Simulation summary

Cs3VS4 (space group Cmc21) by PBE => mean atomic volume 38 Å^3/atom [experiment: Cs3VS4 (Pnma): volume = 33.38 Å³/atom (153 K, diffraction)]
tetragonal K2ReCl4F2 (space group I4/mmm) by r2SCAN => magnetic moment 0.0 Bohr magnetons per atom
monoclinic MgFeOF3 (space group Cc) by a study of an altermagnet's splitting in HSE06 (with r2SCAN+U's k-mesh correction) (remark: from a coarse k-mesh) => average altermagnetic spin splitting (HSE06) 0.082 eV
tetragonal FeF4 (space group I41md) by PBE => formation energy -1.9 eV atom⁻¹
thiospinel MnSc2S4 by PBE => mean atomic volume 21 Å^3/atom [experiment: volume = 21.30 Å³/atom (diffraction)]
cubic BaSnO3 by HSEsol => formation energy -2.4 eV atom⁻¹
monoclinic BeSiAsP (space group Cc) by Slack's formula on r2SCAN's elastic constants => Slack-model lattice thermal conductivity κ_L at 300 K 30.1 W/m·K
orthorhombic Na2ZnSi (space group Cmcm) by PBE => formation energy -0.1 eV atom⁻¹